When monoclinic VAsP (space group C2/m) is calculated with PBEsol, the average volume per atom is 14.6 Å³/atom.

When tetragonal SnMnIn (space group P4/nmm) is calculated with PET-OMat-S (machine-learned potential), the average volume per atom is 21.3 Å³/atom.

We ran PBEsol on rhombohedral Ga₂In₃As₂Sb₃ (space group R3m) and found that its average volume per atom is 29.6 Å³/atom.

We ran PBEsol on cubic VPd (space group Pm3̄m) and found that its average volume per atom is 14.5 Å³/atom.

We ran PET-OMat-S (machine-learned potential) on cubic Sc₄C₃ (space group I4̄3d) and found that its average volume per atom is 13.5 Å³/atom.

We ran HSE06 on Ti2WCu (space group P4/mmm) and found that its average volume per atom is 15.3 Å³/atom.

We ran HSE06 on NiPtH6 (space group R-3) and found that its average volume per atom is 7.6 Å³/atom.

When trigonal AlRu₂ (space group P3̄m1) is calculated with HISS (remark: not the ground state), the average volume per atom is 13.4 Å³/atom.

When Co3V (P6/mmm) is measured, the volume is 11.21 Å³/atom (diffraction). We ran HSE06 on L12 Co₃V and found that its average volume per atom is 10.3 Å³/atom.

When hexagonal CuSc₃Y₃Si₂ (space group P6̄2m) is calculated with PET-MAD-S 1.6 (machine-learned potential), the average volume per atom is 22.7 Å³/atom.

We ran LC-ωPBE on tetragonal Al₂AsBi (space group I4̄2d) and found that its average volume per atom is 25.8 Å³/atom.

When ScIn2YN4 (space group R3m) is calculated with LDA, the average volume per atom is 12.4 Å³/atom.